Compound; Space group; Case; expt.; Method; Remark; Result
(110)-oriented cubic BSb surface; -; 5.5 Å thick; -; DFT-r2SCAN; -; work function Φ 5.25 eV
CaCo2As2; I4/mmm; -; ordered moment 0.37 μB (for Co, 10 K, saturation magnetisation); DFT (LDA); -; "density of states within about 0.2 eV of the Fermi energy 0.647 states/eV per atom; degree of spin polarisation around EF 12.72 %; maximum atom-resolved spin moment 0.597 μ_B"
calcium copper phosphide CaCuP; P63/mmc; neutral P vacancy, 24-atom cell, chemical potentials of the pure elements; -; WC; doubtful: it includes the strain energy of another functional's geometry; E_form 4.17 eV
(001)-oriented GeNiRuSi surface; P21/m; 6.5 Å thick; -; DFT-PBE; -; work function Φ 4.65 eV